Relaxed structures from a DFT study of Se on O's site in WO3 (P21/c)

They can include metastable forms and reference structures, such as a clean host or a free molecule. Learned potentials proposed many of the starting structures, and made any amorphous part.

A periodic cell (O119SeW40, charge +4), relaxed in r2SCAN:
160
Lattice="5.0934 -10.3897 7.7434 -10.3788 -5.1948 -7.7494 5.4774 -10.3897 -7.7316" pbc="T T T"
O -0.958 -16.618 -11.559
O -6.278 -11.348 -11.561
Se -4.258 -16.075 -11.225
O -2.605 -12.714 -9.958
O -2.592 -18.029 -9.908
W 1.529 -14.156 -9.938
O -5.264 -13.247 -9.943
O 0.001 -13.157 -9.891
O 0.013 -18.372 -9.82
O -2.332 -15.399 -9.706
O -4.778 -15.936 -9.498
W -3.697 -14.024 -9.509
O -2.185 -10.153 -9.467
W -1.08 -21.963 -9.388
O -2.236 -20.59 -9.413
W -1.047 -16.832 -9.435
O 0.385 -15.733 -9.391
W -6.346 -11.561 -9.413
W -1.004 -11.524 -9.385
O -4.799 -10.608 -9.432
O 0.52 -10.568 -9.351
O -7.495 -10.174 -9.441
O 1.563 -19.175 -7.784
O 1.534 -13.94 -7.769
O -3.737 -8.786 -7.8
O -1.105 -22.412 -7.689
O -1.24 -17.101 -7.713
O -3.737 -13.918 -7.727
O -6.405 -12.008 -7.715
O -1.155 -11.978 -7.694
O 4.113 -11.983 -7.696
O -6.53 -6.785 -7.704
W 1.474 -24.639 -6.177
O -0.057 -20.575 -6.072
W 1.459 -19.566 -6.076
O -0.107 -15.364 -6.092
O 5.204 -15.367 -6.062
W 1.399 -14.381 -6.073
O -5.352 -10.182 -6.084
O -0.045 -10.174 -6.076
O 5.293 -10.115 -6.085
W -3.839 -9.177 -6.095
W 1.41 -9.105 -6.057
O 2.623 -20.957 -6.005
O -2.707 -15.752 -6.007
O 2.605 -15.734 -6.006
O -2.659 -10.555 -6.007
O 2.647 -10.524 -5.961
O -7.982 -5.279 -5.894
W -3.875 -14.404 -5.826
W 4.072 -11.783 -5.792
O -2.337 -18.363 -5.551
O 0.356 -17.961 -5.623
O -4.916 -12.766 -5.566
O 0.378 -12.761 -5.575
O 5.642 -12.728 -5.637
O -7.63 -7.951 -5.556
O -4.931 -7.567 -5.645
O 0.362 -7.553 -5.59
O 2.946 -23.536 -5.456
O 0.401 -23.175 -5.511
W -1.164 -22.14 -5.522
O 2.954 -18.348 -5.522
W -1.168 -16.992 -5.542
W 4.112 -16.958 -5.507
O -2.315 -13.164 -5.519
O 2.973 -13.134 -5.48
W -1.157 -11.767 -5.523
W -6.463 -11.749 -5.534
O -2.331 -7.964 -5.526
O 2.982 -7.951 -5.521
W -6.454 -6.586 -5.548
W -1.205 -6.555 -5.519
O 1.372 -19.764 -3.918
O -3.923 -14.665 -3.927
O 1.327 -14.634 -3.913
O 6.649 -14.578 -3.911
O 4.372 -11.186 -3.876
O -3.949 -9.377 -3.917
O 1.376 -9.376 -3.904
O -3.938 -4.195 -3.907
O 4.138 -21.723 -3.797
O -1.208 -16.579 -3.834
O 4.089 -16.545 -3.803
O -6.482 -11.351 -3.827
O -1.155 -11.356 -3.818
O -1.202 -6.162 -3.812
O -2.78 -12.771 -2.279
W 1.35 -19.369 -2.208
W 6.62 -19.332 -2.198
O -2.824 -17.997 -2.196
O 2.484 -17.951 -2.194
O 7.796 -17.961 -2.191
W 1.21 -14.373 -2.186
W 6.597 -14.211 -2.194
W -3.912 -14.135 -2.188
O -5.453 -13.202 -2.189
O 5.064 -13.208 -2.163
O 2.44 -12.786 -2.229
W -3.921 -9.034 -2.203
W 1.36 -8.951 -2.2
O -2.789 -7.601 -2.208
O 2.514 -7.57 -2.201
W 1.262 -3.885 -2.196
O -0.193 -2.808 -2.166
O -2.778 -2.384 -2.199
O -0.197 -18.398 -2.132
O 5.087 -18.378 -2.14
O -0.195 -13.207 -2.149
O -0.183 -7.997 -2.139
O 8.187 -20.553 -1.713
W -1.408 -16.891 -1.688
O -5.004 -15.788 -1.665
O 0.237 -15.845 -1.694
O 5.546 -15.799 -1.66
O -2.413 -15.373 -1.742
O 2.864 -15.343 -1.706
W -1.204 -11.572 -1.661
O -5.014 -10.596 -1.686
O -2.405 -10.192 -1.748
O 2.894 -10.186 -1.709
W -1.322 -6.422 -1.654
O 0.254 -5.419 -1.67
O -2.45 -5.007 -1.703
W 3.999 -16.771 -1.649
W 3.785 -11.752 -1.648
O 0.299 -10.592 -1.638
O -3.876 -13.869 -0.143
O 1.313 -3.575 -0.054
O 6.654 -19.143 -0.026
O 1.326 -13.965 -0.049
O 6.584 -13.965 -0.042
O -1.367 -12.001 0.035
O 1.352 -8.763 -0.041
O 3.91 -17.175 0.054
O 3.866 -12.033 0.071
O -1.374 -6.803 0.051
O -0.292 -15.37 1.642
O 7.713 -15.756 1.711
O 2.399 -15.75 1.733
O 5.007 -15.369 1.682
W 1.208 -14.369 1.659
W 6.521 -14.375 1.66
O 2.42 -10.558 1.738
O -0.261 -10.178 1.67
O 5.009 -10.167 1.677
W 1.252 -9.153 1.667
O 2.423 -5.357 1.703
W 1.237 -3.976 1.655
O 2.755 -13.172 2.247
O 0.165 -12.769 2.153
O 5.434 -12.76 2.153
W 3.89 -11.797 2.222
W -1.344 -11.738 2.231
O 2.771 -7.957 2.204
O 0.165 -7.57 2.161
O 6.451 -14.616 3.833
O 1.18 -9.383 3.837
O 3.913 -11.347 3.944
W 3.844 -11.539 5.989

A periodic cell (O119SeW40, charge +4), relaxed in r2SCAN:
160
Lattice="5.0934 -10.3897 7.7434 -10.3788 -5.1948 -7.7494 5.4774 -10.3897 -7.7316" pbc="T T T"
W -3.748 -14.31 -13.899
O -1.064 -16.609 -11.555
O -6.334 -11.339 -11.567
Se -2.062 -14.102 -11.454
O -2.52 -12.879 -10.189
O -5.207 -13.198 -9.966
O 0.007 -18.408 -9.883
O -2.61 -17.975 -9.909
W 1.559 -14.188 -9.934
O 0.046 -13.156 -9.887
O -2.268 -10.254 -9.468
W -1.106 -21.95 -9.389
O -2.238 -20.561 -9.402
W -1.033 -16.855 -9.396
O -4.846 -15.806 -9.45
O 0.432 -15.79 -9.438
O -2.221 -15.365 -9.409
W -3.911 -14.304 -9.414
W -6.371 -11.555 -9.416
W -1.019 -11.555 -9.394
O -4.844 -10.582 -9.426
O 0.471 -10.557 -9.352
O -7.529 -10.186 -9.423
O 1.511 -19.177 -7.775
O 1.5 -13.99 -7.786
O -3.742 -8.759 -7.797
O -1.134 -22.41 -7.694
O -1.14 -17.207 -7.684
O -3.793 -13.826 -7.703
O -6.404 -12.007 -7.716
O -1.185 -12.028 -7.712
O 4.142 -11.979 -7.683
O -6.516 -6.806 -7.688
O -0.093 -20.589 -6.065
W 1.427 -19.595 -6.073
O -2.727 -15.77 -6.059
O -0.13 -15.377 -6.063
W 1.416 -14.404 -6.083
O 2.585 -10.574 -6.053
O -0.109 -10.18 -6.079
O -5.369 -10.123 -6.067
W 1.421 -9.185 -6.083
W -3.739 -9.118 -6.088
O -5.428 -5.002 -6.053
O 2.578 -21.014 -6.039
O 2.559 -15.8 -6.033
O 5.154 -15.383 -6.048
O -2.698 -10.582 -6.049
O 5.182 -10.148 -6.013
O -8.026 -5.275 -5.946
W -3.872 -14.424 -5.802
O -2.352 -18.359 -5.563
O 0.348 -17.986 -5.555
O 0.349 -12.784 -5.58
O 5.606 -12.772 -5.558
O -7.671 -7.971 -5.585
O -2.341 -7.958 -5.557
O -4.969 -7.588 -5.583
O 0.327 -7.585 -5.553
O 0.313 -23.2 -5.511
W -1.229 -22.144 -5.524
O 2.947 -18.398 -5.537
W -1.151 -16.985 -5.531
W 4.094 -16.994 -5.508
O -2.343 -13.168 -5.534
O 2.931 -13.198 -5.54
O -4.942 -12.749 -5.524
W -1.158 -11.783 -5.524
W 4.068 -11.809 -5.521
W -6.361 -11.606 -5.548
O 2.92 -7.961 -5.529
W -6.482 -6.621 -5.549
W -1.135 -6.521 -5.528
O 2.814 -23.533 -5.251
O 1.369 -19.8 -3.926
O -3.899 -14.666 -3.924
O 1.331 -14.637 -3.912
O 6.665 -14.595 -3.91
O -3.903 -9.414 -3.923
O 1.372 -9.424 -3.914
O -3.926 -4.203 -3.912
O 4.169 -21.667 -3.824
O -1.256 -16.573 -3.828
O 4.047 -16.561 -3.81
O -1.195 -11.378 -3.815
O 4.015 -11.381 -3.811
O -6.494 -11.294 -3.832
O -1.219 -6.161 -3.818
W 1.333 -19.378 -2.222
W 6.633 -19.346 -2.203
O -0.199 -18.394 -2.16
O 5.107 -18.366 -2.169
O -2.829 -18.013 -2.175
O 2.507 -18.002 -2.188
O 7.795 -17.959 -2.198
W 1.198 -14.382 -2.185
W -3.965 -14.16 -2.164
W 6.599 -14.169 -2.209
O -5.473 -13.192 -2.217
O -0.215 -13.221 -2.156
O 5.082 -13.171 -2.192
O -2.799 -12.806 -2.217
W -3.929 -9.051 -2.212
W 1.36 -8.979 -2.217
O -0.181 -8.009 -2.164
O -2.792 -7.618 -2.194
O 2.528 -7.603 -2.224
W 1.24 -3.879 -2.203
O -0.202 -2.801 -2.192
O -2.763 -2.409 -2.189
O 2.415 -12.82 -2.142
O 8.15 -20.565 -1.682
W -1.422 -16.89 -1.672
W 4.015 -16.776 -1.655
O 0.219 -15.863 -1.709
O -5.016 -15.787 -1.693
O 5.532 -15.768 -1.674
O -2.435 -15.389 -1.698
O 2.838 -15.382 -1.705
W 3.789 -11.746 -1.7
O -5.021 -10.609 -1.687
O -2.421 -10.216 -1.716
O 2.858 -10.19 -1.685
W -1.313 -6.451 -1.652
O 0.247 -5.432 -1.685
O -2.43 -5.022 -1.689
W -1.228 -11.599 -1.647
O 0.266 -10.599 -1.629
O -3.985 -13.883 -0.112
O 1.257 -3.588 -0.052
O 6.601 -19.125 -0.034
O 1.263 -14.011 -0.043
O 6.567 -13.943 -0.044
O 3.911 -12.022 0.03
O 1.362 -8.699 -0.041
O 3.94 -17.181 0.051
O -1.387 -12.023 0.063
O -1.354 -6.837 0.052
O 2.37 -15.775 1.719
O 7.674 -15.754 1.692
O 4.987 -15.356 1.692
W 1.19 -14.408 1.666
W 6.524 -14.329 1.66
O 2.398 -10.554 1.678
O 4.991 -10.15 1.687
O -0.249 -10.111 1.684
W 1.43 -9.014 1.679
O 2.382 -5.383 1.69
W 1.196 -4.003 1.653
O 2.705 -13.169 2.195
O 0.079 -12.794 2.15
O 5.414 -12.765 2.16
W 3.86 -11.798 2.204
W -1.221 -11.531 2.168
O 2.807 -7.933 2.179
O 0.157 -7.575 2.187
O 6.453 -14.618 3.828
O 1.207 -9.388 3.827
O 3.856 -11.358 3.904
W 3.815 -11.568 6.085

A periodic cell (O47SeW16, charge +4), relaxed in r2SCAN with forces of up to 0.23 eV/Å left:
64
Lattice="0 -10.3897 0 10.5708 0 0.0118 5.0934 -5.1948 7.7434" pbc="T T T"
O 3.991 -1.625 0.026
O 9.111 -1.628 0.027
O 6.584 -3.415 0.058
W 1.211 -9.171 1.495
O 2.399 -10.508 1.614
O 10.319 -10.191 1.64
W 6.381 -9.051 1.624
W 1.083 -3.86 1.619
O 7.687 -10.531 1.747
O 5.016 -10.23 1.662
O 2.392 -5.366 1.712
O 7.71 -5.4 1.652
O 10.292 -5.063 1.684
O 5.031 -5 1.657
W 6.56 -4.09 1.942
O 5.367 -7.564 2.041
O 10.661 -2.376 2.036
O 8.034 -7.972 2.128
O 2.726 -2.802 2.069
W 3.921 -1.461 2.121
W 9.032 -11.675 2.19
W 9.252 -6.657 2.231
W 3.752 -6.469 2.175
O 2.69 -8.015 2.292
O 10.757 -7.687 2.302
O 8.005 -2.798 2.267
O 5.409 -2.438 2.298
O 3.696 -11.332 3.843
O 6.441 -9.325 3.788
O 6.49 -4.407 3.833
O 11.747 -4.147 3.783
O 9.198 -11.347 3.904
O 3.887 -6.171 3.889
O 9.114 -6.194 3.917
Se 2.858 -9.24 4.261
O 12.918 -7.78 5.34
O 4.873 -13.261 5.411
O 7.523 -12.837 5.441
O 10.162 -13.203 5.548
W 6.47 -9 5.504
O 10.17 -8.044 5.524
W 11.726 -3.813 5.499
O 12.856 -12.787 5.583
O 4.915 -7.987 5.596
O 7.601 -7.597 5.551
W 6.396 -3.888 5.568
O 5.346 -10.657 5.923
W 8.995 -11.735 6.016
W 14.476 -11.728 6.04
O 7.951 -10.241 5.964
O 13.324 -10.12 5.959
O 10.592 -5.405 5.988
O 13.164 -5.1 5.961
O 10.661 -10.647 6.091
W 11.495 -9.058 6.092
W 9.082 -6.369 6.059
W 14.393 -6.438 6.081
O 5.328 -5.402 6.131
O 7.919 -4.985 6.106
O 11.644 -14.008 7.642
O 6.33 -13.825 7.566
O 6.35 -8.85 7.632
O 8.924 -12.053 7.727
O 14.4 -12.034 7.748

A periodic cell (O119SeW40, charge +4), relaxed in r2SCAN with forces of up to 0.15 eV/Å left:
160
Lattice="5.0934 -10.3897 7.7434 -10.3788 -5.1948 -7.7494 5.4774 -10.3897 -7.7316" pbc="T T T"
W -3.685 -14.272 -13.902
O -1.085 -16.574 -11.564
O -6.35 -11.329 -11.562
Se -2.068 -14.337 -11.145
O -2.549 -12.895 -10.141
O -5.307 -13.204 -9.964
O 0.01 -18.453 -9.874
O -2.631 -17.925 -9.905
W 1.557 -14.182 -9.941
O 0.024 -13.164 -9.902
O -4.832 -15.821 -9.452
O 0.447 -15.808 -9.471
O -2.132 -15.259 -9.523
O -2.284 -10.262 -9.468
W -1.116 -21.932 -9.397
O -2.238 -20.535 -9.409
W -0.943 -16.974 -9.438
W -4.002 -14.264 -9.419
W -1.029 -11.556 -9.391
W -6.413 -11.515 -9.416
O -4.86 -10.589 -9.438
O 0.461 -10.562 -9.36
O -7.541 -10.132 -9.404
O 1.511 -19.18 -7.8
O 1.492 -13.976 -7.801
O -3.788 -8.779 -7.803
O -1.138 -22.401 -7.705
O -1.163 -17.162 -7.711
O -3.787 -13.827 -7.71
O -6.442 -12 -7.726
O -1.175 -12.026 -7.706
O 4.159 -11.946 -7.686
O -6.502 -6.788 -7.698
O 2.591 -20.965 -6.05
O -0.092 -20.577 -6.068
W 1.429 -19.578 -6.089
O 2.578 -15.771 -6.052
O -2.716 -15.74 -6.051
O -0.112 -15.365 -6.06
W 1.42 -14.385 -6.096
O -2.686 -10.572 -6.061
O 2.611 -10.542 -6.059
O -5.377 -10.171 -6.066
O -0.085 -10.183 -6.086
W -3.827 -9.184 -6.099
W 1.428 -9.163 -6.091
O -5.406 -4.988 -6.052
O 5.162 -15.37 -6.04
O -8.007 -5.272 -5.969
O 5.229 -10.116 -5.947
W -3.877 -14.399 -5.794
O -2.359 -18.344 -5.575
O 0.338 -17.968 -5.587
O 2.939 -13.156 -5.563
O 0.356 -12.778 -5.57
O 5.617 -12.749 -5.556
O -2.358 -7.964 -5.561
O -7.66 -7.949 -5.606
O -4.972 -7.585 -5.575
O 0.335 -7.586 -5.561
W -6.473 -6.602 -5.578
O 2.876 -23.51 -5.451
O 0.338 -23.171 -5.501
W -1.209 -22.135 -5.522
O 2.929 -18.367 -5.547
W -1.169 -16.978 -5.539
W 4.088 -16.979 -5.513
O -2.344 -13.153 -5.534
O -4.961 -12.763 -5.544
W -1.152 -11.771 -5.533
W 4.085 -11.767 -5.517
W -6.475 -11.715 -5.544
O 2.937 -7.952 -5.539
W -1.175 -6.576 -5.526
O 1.365 -19.776 -3.927
O -3.907 -14.66 -3.924
O 1.372 -14.646 -3.916
O 6.677 -14.56 -3.907
O -3.882 -9.433 -3.923
O 1.38 -9.407 -3.916
O -3.907 -4.191 -3.919
O 4.12 -21.716 -3.813
O -1.257 -16.572 -3.829
O 4.042 -16.562 -3.809
O -1.187 -11.371 -3.823
O 4.013 -11.367 -3.799
O -6.532 -11.331 -3.835
O -1.232 -6.176 -3.819
W 1.32 -19.369 -2.22
W 6.641 -19.355 -2.208
O -0.22 -18.397 -2.164
O 5.09 -18.381 -2.174
O -2.858 -17.983 -2.176
O 2.493 -17.994 -2.168
O 7.774 -17.951 -2.206
W 1.258 -14.432 -2.186
W -3.977 -14.143 -2.165
W 6.593 -14.14 -2.205
O -5.489 -13.192 -2.224
O -0.205 -13.249 -2.178
O 5.064 -13.17 -2.194
O -2.808 -12.791 -2.228
W -3.81 -9.131 -2.203
W 1.348 -8.961 -2.221
O -0.215 -8.025 -2.172
O -2.817 -7.602 -2.204
O 2.471 -7.551 -2.216
W 1.225 -3.855 -2.209
O -0.235 -2.802 -2.206
O -2.783 -2.388 -2.185
O 2.392 -12.798 -2.148
O 8.147 -20.554 -1.687
W -1.429 -16.877 -1.69
W 4.051 -16.807 -1.663
O 0.227 -15.866 -1.721
O -5.015 -15.786 -1.712
O 5.539 -15.77 -1.692
O -2.429 -15.374 -1.706
O 2.86 -15.377 -1.708
W -1.154 -11.683 -1.677
W 3.771 -11.73 -1.707
O -5.025 -10.614 -1.702
O 0.284 -10.617 -1.654
O -2.386 -10.224 -1.74
O 2.87 -10.154 -1.692
W -1.315 -6.438 -1.667
O 0.247 -5.43 -1.699
O -2.427 -5.004 -1.7
O 1.274 -14.002 -0.056
O -4.007 -13.888 -0.131
O 6.553 -13.946 -0.054
O 1.305 -8.735 -0.056
O 1.229 -3.564 -0.058
O 6.6 -19.121 -0.047
O 3.959 -17.187 0.044
O -1.355 -12.042 0.029
O 3.91 -12.004 0.023
O -1.356 -6.818 0.039
W 1.19 -3.975 1.649
O 2.388 -15.767 1.697
O 7.684 -15.748 1.69
O 4.993 -15.37 1.695
W 1.22 -14.396 1.654
W 6.505 -14.356 1.65
O 2.399 -10.547 1.675
O -0.284 -10.167 1.674
O 4.999 -10.154 1.68
W 1.277 -9.124 1.65
O 2.382 -5.353 1.677
O 2.722 -13.159 2.184
O 0.113 -12.79 2.164
O 5.422 -12.762 2.169
W 3.882 -11.787 2.2
W -1.319 -11.684 2.202
O 2.742 -7.947 2.178
O 0.138 -7.58 2.175
O 6.455 -14.6 3.827
O 1.191 -9.406 3.828
O 3.86 -11.345 3.901
W 3.816 -11.56 6.078

A periodic cell (O47SeW16, charge +1, atomic moments summing to 0.7 μB), relaxed in r2SCAN with forces of up to 0.18 eV/Å left:
64
Lattice="0 -10.3897 0 10.5708 0 0.0118 5.0934 -5.1948 7.7434" pbc="T T T"
O 9.409 -6.887 0.079
O 4.118 -1.663 0.067
O 6.569 -3.468 0.182
O 2.458 -10.609 1.425
O 10.286 -10.188 1.459
W 1.261 -9.277 1.531
W 6.421 -9.008 1.739
W 3.701 -6.597 1.745
O 7.702 -5.45 1.71
O 4.99 -5.003 1.699
W 11.696 -3.815 1.749
W 9.002 -1.385 1.739
O 7.646 -10.552 1.823
O 5.018 -10.18 1.756
O 2.353 -5.359 1.801
O 10.297 -5.002 1.78
W 6.522 -4.142 1.997
O 5.398 -7.518 2.116
O 10.684 -2.315 2.13
W 3.986 -11.803 2.21
O 2.75 -8.068 2.165
O 8.081 -8.004 2.173
O 10.794 -7.674 2.23
W 9.305 -6.653 2.229
O 2.765 -2.772 2.16
O 8.061 -2.828 2.255
O 5.462 -2.413 2.333
O 3.789 -11.338 3.917
O 9.248 -11.225 3.921
Se 11.81 -10.24 3.924
O 6.442 -9.256 3.866
O 9.189 -6.262 3.943
O 3.877 -6.151 3.874
O 6.506 -4.353 3.879
O 11.733 -4.06 3.876
O 7.587 -12.762 5.412
O 4.928 -13.245 5.507
W 11.685 -14.137 5.607
W 6.397 -8.946 5.596
O 10.242 -8.096 5.614
O 12.837 -7.576 5.59
W 3.85 -6.27 5.629
O 10.154 -13.156 5.667
O 12.855 -12.726 5.68
W 9.125 -11.446 5.684
O 4.852 -7.976 5.662
O 7.578 -7.55 5.669
W 6.68 -3.881 5.685
O 5.346 -10.595 6.008
O 7.892 -10.158 6.042
O 10.648 -5.406 6.029
O 13.218 -4.956 6.016
W 3.995 -11.807 6.072
W 11.962 -9.017 6.141
W 9.292 -6.617 6.069
O 5.349 -5.384 6.082
O 8.027 -4.994 6.057
O 10.569 -10.579 6.312
O 13.326 -10.166 6.309
O 6.426 -13.804 7.578
O 11.658 -13.985 7.744
O 8.844 -12.023 7.741
O 6.344 -8.788 7.743
O 14.134 -6.841 7.74

A periodic cell (O47SeW16, charge +1, atomic moments summing to 0.7 μB), relaxed in r2SCAN with forces of up to 0.32 eV/Å left:
64
Lattice="0 -10.3897 0 10.5708 0 0.0118 5.0934 -5.1948 7.7434" pbc="T T T"
O 9.445 -6.952 0.046
O 6.24 -3.83 0.104
O 9.568 -1.3 0.051
O 2.419 -10.678 1.493
O 2.83 -7.984 1.536
W 1.284 -9.31 1.597
O 2.43 -5.333 1.644
W 1.134 -3.838 1.644
O 7.715 -10.556 1.679
O 5.039 -10.205 1.673
W 6.422 -9.03 1.66
O 7.723 -5.492 1.673
O 10.327 -5.035 1.69
O 8.122 -2.842 1.774
W 6.631 -4.127 1.994
W 9.046 -11.706 2.136
O 10.369 -10.192 2.088
O 8.131 -8.039 2.145
O 5.438 -7.565 2.137
W 3.742 -6.515 2.082
O 2.822 -2.838 2.07
O 10.867 -7.64 2.239
W 9.335 -6.69 2.205
O 5.067 -5.008 2.165
O 10.73 -2.377 2.164
W 4.014 -1.479 2.156
O 5.543 -2.404 2.262
O 3.795 -11.399 3.847
O 6.504 -9.358 3.794
O 3.491 -6.523 3.838
O 11.821 -4.174 3.795
O 8.882 -11.623 3.886
Se 12.933 -9.136 3.931
O 9.18 -6.208 3.898
O 6.935 -4.032 3.863
O 4.955 -13.19 5.378
O 10.21 -13.204 5.547
W 6.433 -8.982 5.509
O 10.217 -8.028 5.491
W 11.733 -3.796 5.508
O 12.9 -12.766 5.583
O 10.686 -10.65 5.621
O 4.89 -7.999 5.555
O 7.592 -7.568 5.57
O 5.362 -5.452 5.577
W 6.309 -3.925 5.626
O 7.575 -12.801 5.96
W 8.983 -11.676 6.021
O 5.354 -10.597 5.959
O 7.994 -10.153 5.984
W 11.513 -9.116 6.03
O 10.681 -5.407 5.979
O 13.315 -4.953 5.981
W 14.397 -11.606 6.122
W 14.265 -6.492 6.075
W 9.119 -6.372 6.051
O 12.819 -7.574 6.165
O 7.983 -4.996 6.151
O 13.25 -10.26 6.377
O 6.05 -14.177 7.577
O 11.668 -13.958 7.676
O 9.371 -11.669 7.741
O 6.334 -8.765 7.655
O 9.205 -6.867 7.74

A periodic cell (O47SeW16, charge +6), relaxed in r2SCAN with forces of up to 0.25 eV/Å left:
64
Lattice="0 -10.3897 0 10.5708 0 0.0118 5.0934 -5.1948 7.7434" pbc="T T T"
O 3.984 -6.77 0.041
O 9.429 -6.761 0.048
O 6.588 -3.539 0.052
O 4.089 -1.529 0.06
O 7.815 -10.519 1.579
W 1.286 -9.162 1.641
W 6.597 -9.159 1.638
W 1.343 -4.002 1.629
O 2.434 -10.533 1.741
O 2.441 -5.424 1.712
O 7.707 -5.355 1.715
O 5 -5.004 1.746
O 5.108 -10.186 1.785
O 10.363 -4.954 1.754
W 6.486 -4.075 1.948
W 9.23 -1.478 1.922
O 8.113 -7.936 2.107
O 2.832 -2.776 2.114
O 10.793 -2.332 2.053
W 3.99 -11.767 2.242
O 10.365 -10.113 2.162
O 5.444 -7.579 2.213
W 3.916 -6.649 2.238
W 9.3 -6.557 2.229
O 8.139 -2.82 2.17
O 5.524 -2.393 2.237
O 2.757 -8.04 2.299
O 10.819 -7.595 2.314
O 11.856 -4.098 3.846
O 8.982 -11.349 3.871
O 6.705 -9.358 3.869
O 9.149 -6.189 3.935
O 3.862 -6.14 3.946
O 6.557 -4.271 3.867
O 3.894 -11.393 3.952
Se 9.395 -9.658 4.277
O 10.918 -10.261 4.962
O 12.85 -7.572 5.443
O 10.194 -13.089 5.519
O 4.867 -8.029 5.452
O 4.926 -13.299 5.582
O 12.924 -12.745 5.64
W 6.413 -8.89 5.554
O 10.248 -8.003 5.599
W 11.818 -3.751 5.55
O 7.391 -12.737 5.737
O 7.601 -7.521 5.656
W 6.451 -4.105 5.651
O 8.512 -10.029 5.818
W 14.325 -6.412 5.946
O 5.491 -10.621 5.985
O 5.417 -5.564 6.004
O 10.683 -5.333 6.003
W 8.918 -11.948 6.053
W 4.067 -11.737 6.052
O 13.254 -10.195 6.085
W 11.942 -8.993 6.064
W 9.267 -6.451 6.089
O 13.297 -4.961 6.062
O 8.011 -4.916 6.065
O 6.481 -8.886 7.627
O 6.236 -14.081 7.675
O 11.616 -13.931 7.68
O 14.352 -6.819 7.716
